DFT results

According to LDA, alpha-tungsten trioxide (No. 129) has a cell volume per atom of 13.6 Å^3/atom. Experiment gives it a volume of 13.83 Å³/atom (diffraction).